compound & symmetry & system & functional & remark & result & experimental value \\
\hline
CGeSi₁₄ & P3m1, #156 & - & DFT-r2SCAN & - & density of electronic states g(E) within roughly 0.4 eV on either side of the Fermi level 0.056 states/eV per atom & - \\
1T-Te₂V & - & - & vdW-DF-C09 & - & V/N 24.9 Å³ per atom & Te2V (C2/m): volume = 24.47 Å³/atom (diffraction) \\
CoSi₂TaZr & I4̄m2, #119 & -3% biaxial strain parallel to (001), zero out-of-plane strain & DFT-PBE & - & ⟨d_NN⟩ 2.465 Å; shortest Co–X distance (X in the first shell) 2.457 Å; first-shell Co bond distance (max.) 2.614 Å & - \\
HfMg₄O₈Si & C2/m, #12 & +2% [010] uniaxial strain, lateral dimensions fixed & DFT-PBE & - & strain energy per atom 2.850 meV per atom; axial stress under uniaxial loading (tensile positive) 4.494 GPa & - \\
GePtS₂Se₂ & P2/m, #10 & - & DFT (LDA) & doubtful: the gap is so narrow that the bands may be inverted & hole eff. mass (directional harmonic avg.) 0.155 m0 & - \\
ferroelectric LiNbO₃ & - & (112̄0) plane strained biaxially by +1.5% & GLLB-SC & doubtful & electron band mass 1.54 m0 & - \\
α-HgI₂ & P4₂/nmc, #137 & (001) plane strained biaxially by +2.4% & LDA (VWN) & - & theoretical smallest direct gap 0.800 eV & unstrained HgI2 (P42/nmc): band gap = 2.14 eV (300 K) \\
AlO₆RuTi₂ & R3, #146 & - & DFT-PBEsol & doubtful: the average over energy may be far from the value at the Fermi level itself, and can even change the other way & density of electronic states g(E) within roughly 0.2 eV on either side of the Fermi level 0.475 states/eV per atom & - \\
CHf₄Mo₂N₅ & P3̄m1, #164 & - & DFT-r2SCAN & - & density of electronic states g(E) within roughly 0.4 eV on either side of the Fermi level 0.372 states/eV per atom & - \\
AlC₂Hf & P4/mmm, #123 & - & PW91 & - & V/N 11.6 Å³ per atom & - \\
CdNb₂Se₇Zn & C2, #5 & - & DFT-PBE & - & hole eff. mass (directional harmonic avg.) 0.434 m0 & - \\
ordered ZnSe₀.₆Te₀.₄ & Imm2, #44 & - & HSE06@PBE & - & theoretical bandgap energy 1.63 eV & - \\